DFT results

When niobium(III) nitride in P6₃mc is calculated with revTPSS, the density of states within about 0.2 eV of the Fermi level is 0.287 states/eV per atom and the mean Fermi velocity is 3.251 10⁵ m/s.
When AlB₃N₄ in Imm2 (under 4 GPa) is calculated with GFN1-xTB (tight binding), the theoretical band gap is 0.5 eV.
When PbZr₂CGe₂ in I4̄m2 (lattice fixed to that of SnZr₂CGe₂) is calculated with PBE (remark: doubtful), the density of states within about 0.2 eV of the Fermi level is 0.406 states/eV per atom.
When W2MoReS8 in P-6m2 (-1% biaxial strain in the (0001) plane) is calculated with PBE+D3(BJ), the density of states within about 0.4 eV of the Fermi level is 0.242 states/eV per atom, the energy relative to the unstrained cell is 2.245 meV/atom and the mean in-plane stress, positive in tension is -2.128 GPa.
We ran EAM (force field) on intermetallic W₄Mo₃ in C2/m and found that its lowest optical phonon at the zone centre (negative if imaginary) is 135.2 cm⁻¹.
We ran PET-OMAD-S (machine-learned potential) on InGaN2 in P3m1 (+1% uniaxial strain along [0001], other dimensions held) and found that its energy relative to the unstrained cell is 1.245 meV/atom and its uniaxial stress, positive in tension is 2.964 GPa.
We ran r2SCAN on the gallium aluminum phosphide GaAl₄P₅ in Imm2 (uniaxial strain ε = -0.5% along [010]) and found that its hole mass (harmonic mean over directions) is 0.337 m_e.
We ran HSE06@PBE on β-Ge3N4 in P63/m (-2.25% uniaxial strain along [1-100]) and found that its theoretical smallest direct gap is 3.724 eV.
We ran PET-OMat-S (machine-learned potential) on K₃TeF in Pm3̄m (+1.2% isotropic strain within the (001) plane) and found that its volume is 31 Å³/atom.
When SbNbCSn in P3m1 (under 0.5 GPa) is calculated with optB86b-vdW, the mean Fermi velocity is 3.689 10⁵ m/s.
When unstrained KNiP3O9 (R3) is measured, the volume is 14.58 Å³/atom (diffraction). We ran PBE on KNiP₃O₉ in R3 (-1.5% isotropic strain within the (112̄0) plane) and found that its volume is 15 Å³/atom.
We ran PBE on intermetallic ScFe₄Ag₂In₂ in P6₃/mmc and found that its energy of formation is 0.2 eV/atom.
When the lithium tantalum niobium oxide Li₃TaNb₂O₉ in Cm is calculated with PBE, the theoretical band gap is 2.8 eV.
When the chromium chloride CrCl₆ in Im3̄m (lattice fixed to that of MoCl₆) is calculated with r²SCAN+rVV10, the mean distance to the nearest neighbour is 2.232 Å and the mean distance from the Cr site to its 6 nearest neighbours is 2.232 Å.
We ran PW91 on lead scandium tantalum oxide in P4/mmm and found that its theoretical smallest direct gap is 2.073 eV.
When Y4Pd4AlBi in P4/m is calculated with LAK, the density of states within about 0.2 eV of the Fermi level is 0.518 states/eV per atom.
When intermetallic Mn₂Fe₂PtNi₅ in P4mm (+1% [001] uniaxial strain, lateral dimensions fixed) is calculated with PBEsol, the density of states within about 0.2 eV of the Fermi level is 1.001 states/eV per atom, the spin polarisation near the Fermi level is -45.58 % and the largest spin moment on one atom is 3.389 μB.
We ran PET-OMAD-S (machine-learned potential) on Zr2TiMoN4 in I-4m2 (-2% biaxial strain in the (001) plane) and found that its volume is 10 Å³/atom.
We ran revTPSS on SnBiSbSe₄ in R3m (uniaxial strain ε = -2% along [0001]) and found that its density of states within about 0.2 eV of the Fermi level is 0.373 states/eV per atom.
We ran r2SCAN on Li2RhIn in F-43m (on the lattice of Li2AgIn) and found that its density of states within about 0.2 eV of the Fermi level is 0.388 states/eV per atom and its mean Fermi velocity is 7.110 10⁵ m/s.
We ran GLLB-SC on ZrSi₅N₈ in F4̄3m and found that its mean electron mass is 0.55 m_e.
We ran PBEsol on the lead titanium tin oxide Pb₃Ti₂SnO₉ in Pm and found that its energy of formation is -2.1 eV/atom.
We ran LAK on H₂MnO₂ in C2/m (uniaxial strain ε = +1% along [100]) and found that its net moment is 0.0 μB/atom.
Experiment gives Fe0.5Ni0.5 (alloy, Fm-3m) a saturation moment per atom of 1.65 μB (magnetisation). We ran PBEsol on intermetallic NiFe in Pm3̄m and found that its net moment is 1.7 μB/atom.
When YSc3InN5 in Cm is calculated with PET-OMAD-S (machine-learned potential), the shear modulus (Hill average) is 119.4 GPa and the Young's modulus (Hill average) is 294.7 GPa.
When lead zirconate titanate 50/50 in Amm2 (under 15 GPa) is calculated with PBEsol, the longest distance from Zr to its first shell of neighbours is 2.183 Å and the change in volume is -9.133 %.
When alpha-dialuminum trisulfide ((0001)-plane biaxial strain: +2%, cell clamped out of plane) is calculated with PBE (remark: without LO-TO splitting), the top optical phonon is 477 cm-1.
We ran PET-OMat-S (machine-learned potential) on tetragonal VIr (+0.75% isotropic strain within the (001) plane) and found that its lowest optical phonon at the zone centre (negative if imaginary) is 157.6 cm⁻¹.
When chalcopyrite zinc tin diphosphide (+1.6% isotropic strain within the (100) plane) is calculated with PBEsol, the volume is 23 Å³/atom.
We ran revTPSS on intermetallic Ru₃Pt in Imm2 and found that its density of states within about 0.2 eV of the Fermi level is 1.058 states/eV per atom and its mean Fermi velocity is 3.956 10⁵ m/s.
When Cu₂SnGeO₆ in R3 (under 4 GPa) is calculated with PBE+D3(BJ), the density of states at the Fermi level is 0.549 states/eV per atom, the spin polarisation near the Fermi level is -100 % and the largest spin moment on one atom is 0.649 μB.
We ran rev-vdW-DF2 on AlB₃N₃P in Imm2 and found that its energy of formation is -0.8 eV/atom.